We ran MACE-MPA-0 (machine-learned potential) on MgSc2SiO6 (I4/m) and found that its volume per atom is 10 Å3/atom.
When Fr₂LuAgI₅Br (I4mm) is calculated with r2SCAN+SOC, the volume per atom is 42 Å3/atom.
We ran HSE06 hybrid DFT on Ag₄Au₄Ge (I4/mmm) and found that its volume per atom is 18 Å3/atom.
We ran HSE06 hybrid DFT on RuO2 (P42/mnm) (+1.5% uniaxial strain along [100]) and found that its volume per atom is 10 Å3/atom. Measurements on unstrained RuO2 (P42/mnm) find a volume of 10.46 Å³/atom (diffraction).
When WCuAl (P4/nmm) is calculated with DFT (PBEsol), the volume per atom is 14 Å3/atom.
We ran DFT-LDA on Y₂GeS (R3̄m) and found that its volume per atom is 22 Å3/atom.
When AlIn₂Se₂S₂ (C2/m) is calculated with r2SCAN+D3(BJ), the volume per atom is 22 Å3/atom.
When Hg4MgS4Se (R3m) is calculated with MACE-MPA-0 (machine-learned potential), the volume per atom is 27 Å3/atom.
When PdSnS₄ (C2/m) is calculated with DFT-LDA, the volume per atom is 19 Å3/atom.
When delafossite LaCuO2 (R-3m) is calculated with WC, the volume per atom is 18 Å3/atom. As measured, it has a volume of 18.10 Å³/atom (diffraction).
When SnPbMg₂SeTe₃ (Pm) is calculated with r2SCAN meta-GGA, the volume per atom is 34 Å3/atom.
We ran mBEEF on Pd₃In (Pm3̄m) (uniaxial strain ∥ [110]: -0.8%) and found that its volume per atom is 16 Å3/atom.